First-principles data

## CsCd<sub>4</sub>As<sub>3</sub> (P4/mmm)
r2SCAN and r2SCAN+rVV10 results
static permittivity: 22.4

## Ba<sub>3</sub>NiTa<sub>2</sub>O<sub>9</sub> (P-3m1), at T = 600 K
r2SCAN+U results
frequency below which heat is carried (50%): 71 cm-1
frequency below which heat is carried (90%): 321 cm-1

## Sn3(PO4)F3 (R3)
r²SCAN results
electronic permittivity: 3.37
ionic permittivity: 12.6
refractive index: 1.84
birefringence: 0.005
reflectance below the gap: 0.087
electronic polarisability: 20.2 Å³ per formula unit
measured: size of the birefringence = 0.027 (at 546 nm, polarizing microscope with Berek compensator)

## Cd4Te3Se (R3m)
r2SCAN + SOC results
remark: The undoped crystal's own electrons and holes change the coefficient by 10 μV/K or more up to 10¹⁹ per cm³ at 900 K, and the second set's often at heavier doping and lower temperature too. Those values hang on the gap, and on giving electrons and holes the same relaxation time. r2SCAN usually makes a gap too narrow. HSE06 gives these bands a gap of 0.91 eV
undoped Seebeck coefficient (300 K): -540 μV/K
undoped Seebeck coefficient (600 K): -327 μV/K
undoped Seebeck coefficient (900 K): -239 μV/K